{"formula": "NaCl-type copper(I) bromide", "xc": "GGA-PBEsol", "average volume per atom [Å^3/atom]": 18.4, "lab value": "CuBr (F-43m): volume = 23.09 Å³/atom (diffraction)"}
{"formula": "Mg6As3Bi", "sg": "R-3m", "case": "+1.5% equibiaxial strain in (0001)", "xc": "GGA-PBEsol", "average volume per atom [Å^3/atom]": 25.0}
{"formula": "AgAuO", "sg": "P4/mmm", "xc": "r²SCAN", "average volume per atom [Å^3/atom]": 16.0}
{"formula": "TaSTe", "sg": "F-43m", "xc": "PET-MAD-S 1.6 (machine-learned potential)", "average volume per atom [Å^3/atom]": 24.6}
{"formula": "Mn2GaAlPb2", "sg": "P4mm", "xc": "r²SCAN", "average volume per atom [Å^3/atom]": 20.6}
{"formula": "cuprite-type Ag2O", "sg": "Pn-3m", "xc": "r²SCAN", "average volume per atom [Å^3/atom]": 17.9, "lab value": "volume = 17.50 Å³/atom (diffraction)"}
{"formula": "MgFeGa4O8", "sg": "F-43m", "case": "pressure: 9 GPa", "xc": "SevenNet-0 (machine-learned potential)", "average volume per atom [Å^3/atom]": 10.4}
{"formula": "CdZn2O3", "sg": "Cm", "case": "+3% uniaxial strain along [100]", "xc": "PBE+D3", "average volume per atom [Å^3/atom]": 13.7}